Compound & Symmetry & System & Theory & Remark & Result & measured \\
\hline
InGaAs$_{2}$ & P3m1 & (0001) biaxial strain, ε = +1.6% & MACE-MPA-0 (machine-learned potential) & - & total energy per atom referenced to zero strain 4.680 meV per atom; mean in-plane normal stress in the tension-positive convention 1.702 GPa & - \\
TiSiO4 & F-43m & +0.75% biaxial strain in the (001) plane & rigid-ion Morse (force field) & - & cell volume per atom 20.1 Å3/atom & - \\
MgZrO$_{3}$ & P4mm & - & r²SCAN & doubtful & hole conductivity effective mass (directional harmonic mean) 1.587 m_0 & - \\
delafossite AgTaN$_{2}$ & R-3m & - & PET-OMat-S (machine-learned potential) & - & ΔH$_{f}$ -0.52 eV/atom & - \\
K$_{2}$Be$_{2}$AsSb & P-6m2 & - & GGA-PBEsol & doubtful & mean electronic dielectric constant ε$_{∞}$ 7.636; zero-frequency electronic refractive index (directional average) 2.763 & - \\
calcite-type CrBO$_{3}$ & - & - & MACE-MPA-0 (machine-learned potential) & without LO-TO splitting & highest optical phonon frequency at Γ 1148 cm-1 & - \\
CsCu$_{2}$Cl$_{3}$ & Cmcm & - & GGA-PBEsol & - & cell volume per atom 25.5 Å3/atom & volume 26.32 Å³/atom (diffraction) \\
BaCaW$_{2}$O$_{8}$ & I-4 & (001) biaxial strain, ε = -0.5% & PET-OMAD-S (machine-learned potential) & - & total energy per atom referenced to zero strain 0.295 meV per atom; mean in-plane normal stress in the tension-positive convention -0.648 GPa & - \\
RhCo & Pm-3m & - & PET-OMat-S (machine-learned potential) & - & cell volume per atom 13.0 Å3/atom & - \\
Ca$_{2}$InTaO$_{6}$ & P4/mmm & - & MACE-MPA-0 (machine-learned potential) & - & ΔH$_{f}$ -2.65 eV/atom & - \\
Fe$_{3}$Co$_{2}$ & I4/mmm & (001) biaxial strain, ε = +0.75% & revPBE & - & density of states within about 0.2 eV of the Fermi energy 0.631 states/eV per atom; spin polarisation near the Fermi level -53.98 %; maximum spin magnetic moment on a single atom 2.780 μ_B & - \\
Co4HfZrSi4 & Cmmm & - & GGA-PBE & - & a-axis length 5.282 angstrom; b-axis length 9.636 angstrom; lattice constant c 5.282 angstrom; density 7.631 g/cm³; ⟨d$_{NN}$⟩ 2.370 angstrom; min. Zr–1NN distance 2.888 angstrom & - \\